Se1 Te2 Ti3 (space group R32); DFT (PBEsol); enthalpy of formation: -0.85 eV/atom
Al1 Mo1 Ti3 W1 (space group I4/mmm); optB88-vdW (remark: doubtful: it includes the strain energy of another functional's geometry); enthalpy of formation: -0.20 eV/atom
Co4CuAgAl4 (space group Pm); PET-OMat-S (machine-learned potential); enthalpy of formation: -0.09 eV/atom
In1 S2 Y1 (space group P6_3/mmc); HSE06 hybrid DFT; enthalpy of formation: -1.58 eV/atom
delta-AuSn (space group P63/mmc); r2SCAN meta-GGA; enthalpy of formation: -0.13 eV/atom; vs experimental value: formation enthalpy -30.5 kJ/mol (at 273 K, by metal solution calorimetry)
LuGeTe3 (space group P-31m); rev-vdW-DF2; enthalpy of formation: -0.70 eV/atom
Ge4 S1 Se2 Te1 (space group Cmmm); DFT (PBEsol); enthalpy of formation: -0.20 eV/atom
Hf1 N1 Nb1 (space group Pmn2_1); SOGGA; enthalpy of formation: -1.28 eV/atom
Cu1 Mo1 Nb1 Zr1 (space group F-43m); HSE06 hybrid DFT; enthalpy of formation: 0.05 eV/atom
WAu6Sn (space group P4/mmm); r2SCAN meta-GGA; enthalpy of formation: 0.35 eV/atom
Mg2Hg5Te7 (space group R3m); HSE06 hybrid DFT (remark: doubtful: it includes the strain energy of another functional's geometry); enthalpy of formation: -0.50 eV/atom
La3 Ru1 Sb1 (space group Pm-3m); DFT (PBEsol); enthalpy of formation: -0.52 eV/atom
Cr3 Mo1 Ru2 (space group R-3m); revTPSS (remark: doubtful: it includes the strain energy of another functional's geometry); enthalpy of formation: 0.16 eV/atom
La2 Se4 Sr1 (space group Fd-3m); PET-OMAD-S (machine-learned potential); enthalpy of formation: -1.79 eV/atom
HfTi2S2Se4 (space group P3m1); r2SCAN+rVV10; enthalpy of formation: -1.48 eV/atom
Ge1 Si3 Ti1 W1 (space group P4/mmm); MS-B86bl; enthalpy of formation: -0.31 eV/atom
Ga6 O12 Sr4 Te1 (space group I-43m); LAK (remark: doubtful: it includes the strain energy of another functional's geometry); enthalpy of formation: -2.48 eV/atom
O8 Si1 Sn2 Zr1 (space group Cmm2); DFT-LDA (remark: doubtful: it includes the strain energy of another functional's geometry); enthalpy of formation: -2.62 eV/atom
Al1 Pt2 Sn1 Sr1 (space group I-4m2); GAM; enthalpy of formation: -0.41 eV/atom
Lu4 Nb1 Si4 V3 (space group I-42m); DFT (PBEsol); enthalpy of formation: -0.62 eV/atom
C1 Si3 (space group Cm); rev-vdW-DF2 (remark: doubtful: it includes the strain energy of another functional's geometry); enthalpy of formation: 0.14 eV/atom
Be1 Cd1 P4 Pb2 (space group I-4); PET-OMAD-S (machine-learned potential); enthalpy of formation: 0.09 eV/atom
Ga1 Sr1 Y1 (space group I4/mmm); DFT (PBEsol); enthalpy of formation: -0.35 eV/atom
Mo1 N1 Ti1 (space group P4/nmm); optB88-vdW; enthalpy of formation: -1.23 eV/atom